We ran PET-OMAD-S (machine-learned potential) on TaNi2Ga in Fm-3m, cubic (remark: without LO-TO splitting) and found that its maximum zone-center phonon frequency (no LO-TO splitting) is 198 cm^-1.
When Ti2ZrC3 in I4/mmm, tetragonal is calculated with PET-OMAD-S (machine-learned potential) (remark: without LO-TO splitting), the maximum zone-center phonon frequency (no LO-TO splitting) is 674 cm^-1.
When rock-salt LiCl in Fm-3m, cubic (P = 2.5 GPa) is calculated with GW (G0W0 from PBE), the calculated smallest direct gap is 9.457 eV. As measured, LiCl (NaCl structure, Fm-3m) at ambient pressure has a band gap of 9.5 eV (approximate value).
When alpha-alane (AlH3) (P = 5 GPa) is calculated with GLLB-SC, the CBM effective mass is 0.39 m0.
When Li4Cl3F in Pm-3m, cubic is calculated with PBEsol, the Debye temperature (elastic) is 467.6 K.
We ran r2SCAN on B2 RuAl in Pm-3m and found that its volume per atom is 13.3 Å3/atom. In the lab, it shows a volume of 13.39 Å³/atom (diffraction).
When KI in Fm-3m (at 3 GPa) is calculated with PET-OMAD-S (machine-learned potential), the bulk elastic modulus is 27 GPa. When KI (Fm-3m) at ambient pressure is measured, the bulk modulus is 11.7 GPa.
When NbIr in P4/mmm, tetragonal is calculated with LAK, the heat of formation is -0.60 eV atom⁻¹.